Computed values

Task: estimate the PBEsol result for rutile SnO2 (P42/mnm) (+1.5% biaxial strain in the (110) plane) (remark: doubtful: two programs disagree under PBEsol).
Answer: calculated smallest direct gap 0.587 eV
As measured, unstrained SnO2 (rutile, P42/mnm) has a band gap of 3.7 eV.

Q: What does PBE give for O3 W1 (P4̄2₁m)?
A: The volume is 14.3 Å³ per atom.
In the lab, O3 W1 (P21/c) shows a volume of 13.24 Å³/atom (diffraction).

Task: estimate the PET-OMat-S (machine-learned potential) result for HfMoTi2O8 (C222).
Answer: lowest optical phonon at the zone centre (negative if imaginary) -97.36 cm⁻¹

Task: estimate the PET-OMat-S (machine-learned potential) result for Cu1 Fe1 Ir4 Se8 (F4̄3m) (uniaxial [001] strain of -0.5%) (remark: not the ground state).
Answer: energy relative to the unstrained cell 0.127 meV/atom and uniaxial stress, positive in tension -0.380 GPa

Q: What does optB88-vdW give for Al5 As2 N3 (I4̄m2)?
A: The density of states within about 0.2 eV of the Fermi level is 0.204 states/eV per atom.

Task: estimate the PBE result for cubic CaF₂ ([001] axis strained by +1%, remaining dimensions unchanged).
Answer: mean distance to the nearest neighbour 2.396 Å, shortest distance from Ca to its first shell of neighbours 2.396 Å and longest distance from Ca to its first shell of neighbours 2.396 Å

Q: What does optB88-vdW give for CuAuZn2Ge2 (R3m)?
A: The density of states within about 0.2 eV of the Fermi level is 0.305 states/eV per atom.

Task: estimate the PBE+D3(BJ) result for As4 Sn3 (I4̄3d) (remark: doubtful: it includes the strain energy of another functional's geometry).
Answer: formation energy 0.13 eV per atom

Task: estimate the PBE result for K3 Rb1 Se1 Te4 (Imm2) (-0.5% biaxial strain parallel to (001)) (remark: doubtful).
Answer: longest distance from Rb to its first shell of neighbours 3.752 Å

Q: What does SevenNet-l3i5 (machine-learned potential) give for La1 Pd2 Si2 (I4/mmm)?
A: The volume is 18.5 Å³ per atom.

Task: estimate the GW (G0W0 from PBEsol) result for HfZrSi2N4O2 (P1) (on the lattice of HfGeSi2N4O2).
Answer: calculated band gap 4.78 eV

Q: What does PBE+U give for Cu1 Gd2 K1 S4 (Cmcm)?
A: The formation energy is -1.89 eV per atom.

Task: estimate the MACE-MPA-0 (machine-learned potential) result for Al2 As1 Sb1 (P4̄m2).
Answer: bulk modulus 60 GPa

Q: What does PBEsol give for Mn1 Sc1 Si1 (P6̄2m) (FM ordering)?
A: The volume is 15.1 Å³ per atom.

Q: What does LDA give for SnGeS2 (Pmn21)?
A: The hole mass (harmonic mean over directions) is 0.307 m_e.

Q: What does SevenNet-0 (machine-learned potential) give for Hg1 Mg1 Te3 Zn1 (Cm)?
A: The formation energy is -0.51 eV per atom.

Task: estimate the PBEsol result for O3 Si1 Zn1 (C2/m) (uniaxial [010] strain of -1.5%).
Answer: volume 9.4 Å³ per atom
When unstrained O3 Si1 Zn1 (C2/c) is measured, the volume is 11.05 Å³/atom (diffraction).

Task: estimate the r2SCAN result for Co1 Cu1 Zr2 (Pm) (uniaxial [001] strain of -0.75%).
Answer: density of states within about 0.2 eV of the Fermi level 0.780 states/eV per atom and mean Fermi velocity 2.544 10⁵ m/s

Q: What does r²SCAN+D3(BJ) give for CdI2-type MgI₂ (remark: without LO-TO splitting)?
A: The highest zone-center phonon is 264 cm⁻¹.

Task: estimate the MACE-MPA-0 (machine-learned potential) result for Pd2 Se3 Te1 (P2₁) (-0.75% biaxial strain parallel to (010)).
Answer: volume 21.5 Å³ per atom

Task: estimate the WC result for Cu3 Mg1 O4 (P3m1) (remark: doubtful: it includes the strain energy of another functional's geometry).
Answer: formation energy -0.96 eV per atom

Q: What does WC give for Ag2 Cu3 In1 Sn2 (Pm)?
A: The density of states within about 0.2 eV of the Fermi level is 0.330 states/eV per atom.

Q: What does LDA give for S5 V2 (I4/mmm) (pressurized to 1.5 GPa)?
A: The density of states within about 0.2 eV of the Fermi level is 0.656 states/eV per atom.

Q: What does WC give for a 2D sheet of Al1 Cu1 Ga1 S4 (remark: doubtful: it includes the strain energy of another functional's geometry)?
A: The formation energy is -0.60 eV per atom.